Computed values

[HSE06] Cu2CdGeTe4 (space group I-42m): calculated minimum vertical gap between the valence and conduction bands = 0.74 eV
[HSE06] In2CS (space group I-42d): calculated minimum vertical gap between the valence and conduction bands = 1.45 eV
[HSE06] orthorhombic Ba1 Cu2 Se4 Sn1 (space group Ama2): calculated minimum vertical gap between the valence and conduction bands = 1.54 eV; vs experimental value: band gap 1.72 eV (powder)
[HSE06] wurtzite-derived Zn2SbN3: calculated minimum vertical gap between the valence and conduction bands = 1.51 eV; vs experimental value: Zn2SbN3 (alloy, P63mc): band gap 1.55 eV (film, 4.25 K, near-band-edge photoluminescence)
[HSE06] SrMo2O2(P2O7)2 (space group P21/c): calculated minimum vertical gap between the valence and conduction bands = 3.20 eV, calculated band gap in the presence of spin-orbit coupling = 3.20 eV
[HSE06] CaZnSeS (space group P3m1): calculated minimum vertical gap between the valence and conduction bands = 2.65 eV, calculated band gap in the presence of spin-orbit coupling = 2.52 eV
[HSE06] KCuZrS3 (space group Cmcm): calculated minimum vertical gap between the valence and conduction bands = 1.50 eV; vs experimental value: optical gap 1.4 eV (at an unstated temperature, by diffuse reflectance, on a powder)
[HSE06] orthorhombic Al1 Ca2 N4 P1 (space group Pmmn): calculated minimum vertical gap between the valence and conduction bands = 2.58 eV, crystal density = 3.31 g/cm^3, decomposition energy (negative if stable) = 166 meV atom⁻¹
[HSE06] cubic Ca6 O8 Ti1 (space group Fm-3m): calculated minimum vertical gap between the valence and conduction bands = 5.25 eV, crystal density = 3.31 g/cm^3, decomposition energy (negative if stable) = 19 meV atom⁻¹
[HSE06] tetragonal Ca1 F4 Sn1 (space group P4/mmm): calculated minimum vertical gap between the valence and conduction bands = 5.10 eV, calculated band gap in the presence of spin-orbit coupling = 4.49 eV, crystal density = 4.29 g/cm^3, decomposition energy (negative if stable) = 82 meV atom⁻¹
[r²SCAN+U] K2NiO2 (space group I4/mmm): calculated minimum vertical gap between the valence and conduction bands = 2.75 eV
[HSE06] Na3Y3(BO3)4 (space group P63mc): calculated minimum vertical gap between the valence and conduction bands = 4.67 eV
[HSE06] monoclinic S2 Se1 Zr1 (space group P2_1/m): calculated minimum vertical gap between the valence and conduction bands = 1.34 eV
[HSE06] rhombohedral Er1 La3 O6 (space group R-3) (remark: 4f levels left out): calculated minimum vertical gap between the valence and conduction bands = 5.40 eV, calculated band gap in the presence of spin-orbit coupling = 5.37 eV
[HSE06] tetragonal Be2 Mg1 N2 (space group I4/mcm): calculated minimum vertical gap between the valence and conduction bands = 4.29 eV
[HSE06] rhombohedral O13 Sc2 Zr5 (space group R3): calculated minimum vertical gap between the valence and conduction bands = 5.58 eV, calculated band gap in the presence of spin-orbit coupling = 5.57 eV
[HSE06] rhombohedral Ag1 La1 O2 (space group R-3m): calculated minimum vertical gap between the valence and conduction bands = 4.28 eV, calculated band gap in the presence of spin-orbit coupling = 4.19 eV
[r2SCAN] orthorhombic Ag1 K2 Nb1 S4 (space group Fddd): calculated minimum vertical gap between the valence and conduction bands = 2.43 eV
[r²SCAN0] SrCa3O4 (space group Pm-3m): calculated minimum vertical gap between the valence and conduction bands = 6.11 eV, crystal density = 3.88 g/cm^3, decomposition energy (negative if stable) = 45 meV atom⁻¹
[HSE06] lakargiite (CaZrO3): calculated minimum vertical gap between the valence and conduction bands = 5.68 eV, crystal density = 4.64 g/cm^3, decomposition energy (negative if stable) = -20 meV atom⁻¹; vs experimental value: density 4.621 g/cm³ (perovskite type, X-ray cell volume)
[r²SCAN+rVV10] trigonal Al1 Ge1 Se3 (space group P-31m): calculated minimum vertical gap between the valence and conduction bands = 2.06 eV
[HSE06] Cd2Sn2Sb3As (space group C2): calculated minimum vertical gap between the valence and conduction bands = 0.16 eV
[HSE06] trigonal O4 Pb1 Sn1 (space group P3_121): calculated minimum vertical gap between the valence and conduction bands = 2.26 eV
[HSE06] monoclinic In1 S6 Sc3 (space group C2/c): calculated minimum vertical gap between the valence and conduction bands = 2.35 eV, crystal density = 3.35 g/cm^3, decomposition energy (negative if stable) = 45 meV atom⁻¹